DFT results

When a neutral As-on-Ga antisite defect (As_Ga) in InGaNAs (R3m) (28-atom cell) is calculated with r2SCAN, the density of states within about 0.4 eV of the Fermi level is 0.144 states/eV per atom. We ran HSE06@PBE on an isolated sheet of Sn3S2Se4 (Cm) (2 layers) and found that its computed smallest direct gap is 1.348 eV. We ran rev-vdW-DF2 on an isolated sheet of TaTi2Se6 (C2/m) (2 layers) and found that its work function is 5.21 eV. We ran PBE on AlCo3 (Pm-3m) and found that its density of states within about 0.4 eV of the Fermi level is 1.459 states/eV per atom, its spin polarisation near the Fermi level is -52.81 % and its largest spin moment on one atom is 1.158 μB. We ran LDA on substitutional W on the Nb site (W_Nb) in NbSnS3Se (P3m1) (1 in 4) and found that its density of states within about 0.4 eV of the Fermi level is 0.332 states/eV per atom. We ran GFN1-xTB (tight binding) on Ga4Al2As5P (P1) and found that its longitudinal speed of sound in a polycrystal is 4.787 km/s, its transverse speed of sound in a polycrystal is 2.653 km/s and its elastic Debye temperature is 309.8 K. We ran r2SCAN+D3(BJ) on a sheet of HfSn3S8 (P-3m1) (3 layers) and found that its electron affinity is 5.81 eV. When the (111) facet of Ag (14.0 Å film) is calculated with rev-vdW-DF2 (remark: doubtful: it includes the strain energy of another functional's geometry), the surface energy is 0.99 J/m². In experiments on Ag (Fm-3m), the mean surface energy is 1.12 J/m² (solid at melting point). We ran vdW-DF-cx on a sheet of 2H-TaS2 (P63/mmc) (2 layers) and found that its work function is 6.12 eV. Experimentally, TaS2 (P63/mmc) has a work function of 5.6 eV. When the (100) facet of Ti3MoN2 (Imm2) (6.3 Å film) is calculated with PBE, the surface energy is 1.86 J/m². When the (100) surface of MgZn4S5 (Imm2) (3.8 Å film) is calculated with LDA (remark: doubtful: it includes the strain energy of another functional's geometry), the surface energy is 0.61 J/m². We ran PET-MAD-S 1.6 (machine-learned potential) on Pt2GeSi (Pmc21) and found that its volume is 15.8 Å³ per atom. We ran RPBE on a neutral Se vacancy defect (Vac_Se) in Pb3S2Se (P-3m1) (24-atom cell, from the pure elements) (remark: doubtful: it includes the strain energy of another functional's geometry) and found that its formation energy is 1.65 eV. We ran HSE06 on an isolated sheet of Sb4SSe2Te3 and found that its computed widest gap near the Fermi level is 1.033 eV and its computed gap between filled and empty levels is 1.033 eV. When an isolated sheet of Ge2BiSb3Te8 (Pm) (1 layer) is calculated with LDA (remark: doubtful), the ionization energy is 5.40 eV. We ran PBE on neutral interstitial O (O_i) in GeSiO4 (Cmmm) (under +2% of biaxial strain in the (001) plane ({001} on the underlying tetragonal axes), 24-atom cell, from the pure elements) (remark: doubtful: it includes the strain energy of another functional's geometry) and found that its formation energy is 4.02 eV. We ran AM05 on a neutral Al vacancy defect (Vac_Al) (site 4 of 4) in InAl4Sb5 (P1) (30-atom cell, from the pure elements) (remark: doubtful: it includes the strain energy of another functional's geometry) and found that its formation energy is 1.64 eV. We ran LDA on a (10-10)-oriented slab of Ru (about 9 Å thick) and found that its density of states within about 0.2 eV of the Fermi level is 1.252 states/eV per atom. We ran LDA on an isolated sheet of BiSbSeTe2 (Pm) (1 layer) and found that its electron effective mass is 0.10 electron masses. We ran PBEsol on the (100) facet of RuCuAl4 (I422) (11.9 Å film) and found that its density of states within about 0.2 eV of the Fermi level is 0.517 states/eV per atom. We ran PBE on Ge3C (P3m1) and found that its volume is 18.3 Å³ per atom. We ran r2SCAN on GaAl6N7 (R3m) and found that its lattice constant a is 3.102 Å and its lattice constant c is 53.20 Å. When ZnCdBi4O12 (Pm) is calculated with MACE-MPA-0+D3(BJ) (machine-learned potential), the bulk modulus is 89 GPa. When InGa3O6 (R3) is calculated with MACE-MPA-0 (machine-learned potential), the volume is 10.7 Å³ per atom.